Simulation summary

monoclinic Y3In2Al3N8 [Cm]
functional: DFT-PBEsol
density: 6.096 g/cm³
mean distance to the nearest neighbour: 2.171 Å
lattice constant a: 21.05 Å
lattice constant b: 3.204 Å
lattice constant c: 5.597 Å
β of the conventional cell: 95.79 °

tetragonal ordered Hf0.5Zr0.5O2 [P-4m2]
functional: DFT (LDA)
remark: doubtful: the k-points may have missed a band edge, or a crossing of bands
theoretical band gap: 4.24 eV

tetragonal SrCu2O2 [I41/amd], +3% biaxial strain in the (001) plane, other dimensions held
functional: DFT-PBE
mean in-plane stress, positive in tension: 3.415 GPa

Pb3SSe2 [C2/m]
functional: DFT-PBEsol
remark: doubtful: it relaxed to a cell whose proportions differ from the given one's by over 8%
volume: 27.5 Å³/atom

trigonal ordered Mg0.5Cd0.5Te [P3m1]
functional: DFT-PBE
remark: doubtful
static dielectric constant: 9.8

Al5GaN6 [P31m]
functional: HSE06@PBE
theoretical smallest direct gap: 5.132 eV

tetragonal perovskite PbTiO3
functional: HSEsol
theoretical smallest direct gap: 4.037 eV

orthorhombic CoAl4 [Ccce]
functional: DFT-PBEsol
volume: 16.2 Å³/atom

orthorhombic Mg4CaO5 [Immm]
functional: DFT (LDA)
volume: 9.9 Å³/atom

hexagonal NbW3S8 [P-6m2], +1.2% biaxial strain in the (0001) plane
functional: PBE+D3(BJ)
strain normal to the (0001) plane: -0.331 %

cubic AuZn3 [Pm-3m]
functional: DFT-PBEsol
elastic constant C44: 25.59 GPa
Poisson's ratio (Hill average): 0.402
longitudinal speed of sound in a polycrystal: 3.681 km/s
transverse speed of sound in a polycrystal: 1.490 km/s
elastic Debye temperature: 205.5 K

monoclinic ordered Ge0.25Si0.75O2 [P2/m], -2.4% uniaxial strain along [100]
functional: PET-OMat-S (machine-learned potential)
volume: 8.4 Å³/atom

tetragonal TiNbCu2 [P4mm]
functional: DFT (r2SCAN)
theoretical band gap: 0.00 eV

ZnIn2S4, sheet, +1.5% uniaxial strain along a shortest lattice vector
functional: DFT (LDA)
remark: doubtful
work function: 6.70 eV

tetragonal PbTiO2S [P4/mmm]
functional: DFT-PBEsol
remark: doubtful: the gap is so narrow that the bands may be crossed or inverted
theoretical band gap: 0.13 eV

TaNbS8 [P422]
functional: DFT-PBE
formation energy: -0.54 eV/atom

KZnErH6 [P3m1]
functional: DFT (r2SCAN)
remark: not the ground state
volume: 10.3 Å³/atom

ScGeSbS4 [Cmme]
functional: DFT-PBE
density: 3.924 g/cm³
mean distance to the nearest neighbour: 2.648 Å
lattice constant a: 7.559 Å
lattice constant b: 10.65 Å
lattice constant c: 7.726 Å
mean distance from the S site to its first shell of neighbours: 2.694 Å

Ni2Ge [Pnma], +0.75% biaxial strain in the (010) plane
functional: CHGNet 0.3.0 (machine-learned potential)
energy relative to the unstrained cell: 0.381 meV/atom
mean in-plane stress, positive in tension: 0.698 GPa

monoclinic In3GaAl2Sb6 [Cm]
functional: HSE06@PBE
theoretical band gap: 0.67 eV

orthorhombic ordered Hf0.5Ti0.5O2 [Pmmm], +2% biaxial strain in the (001) plane
functional: DFT (r2SCAN)
mean in-plane stress, positive in tension: 11.09 GPa

PSeS [C2/m]
functional: vdW-DF-C09
theoretical band gap: 0.36 eV

trigonal ordered Ge0.75Si0.25 [P3m1], +5.4% shear strain between [1-100] and [0001]
functional: MS2
theoretical band gap: 0.33 eV

cubic ordered Al0.25In0.75 [Pm-3m]
functional: MACE-MPA-0 (machine-learned potential)
remark: without LO-TO splitting
highest zone-center phonon frequency: 138 cm-1

tetragonal ZrO2 [P42/nmc], +1% biaxial strain in the (110) plane
functional: DFT-PBEsol
volume: 11.3 Å³/atom
lab value: unstrained ZrO2 (P42/nmc): volume = 11.16 Å³/atom (diffraction)

β-brass (CuZn) [Pm-3m], at 10 GPa
functional: DFT-PBE
volume: 12.1 Å³/atom
lab value: CuZn (Pm-3m) at ambient pressure: volume = 12.77 Å³/atom (diffraction)

rhombohedral Li2AsTaO6 [R3]
functional: DFT-PBE
theoretical smallest direct gap: 3.006 eV

Mg3Zn5O8 [P3m1], +2% biaxial strain in the (11-20) plane, other dimensions held
functional: DFT-PBEsol
hole mass (harmonic mean over directions): 0.732 m_e
energy relative to the unstrained cell: 7.992 meV/atom
mean in-plane stress, positive in tension: 5.500 GPa

ScInAl2N4 [P2/m]
functional: GW (G0W0@PBE)
theoretical band gap: 3.01 eV

NaCl-type SnSb, -1% uniaxial strain along [111]
functional: DFT (LDA)
remark: doubtful: the k-mesh, or the interpolation on it, may be too coarse
density of states within about 0.2 eV of the Fermi level: 0.427 states/eV per atom
mean Fermi velocity: 13.84 10⁵ m/s

monoclinic Pb7SeTe6 [C2/m]
functional: PET-OMat-S (machine-learned potential)
remark: without LO-TO splitting
highest zone-center phonon frequency: 112 cm-1

hexagonal TaGeC2 [P63mc]
functional: PET-MAD-S 1.6 (machine-learned potential)
lowest optical phonon at the zone centre (negative if imaginary): 63.73 cm⁻¹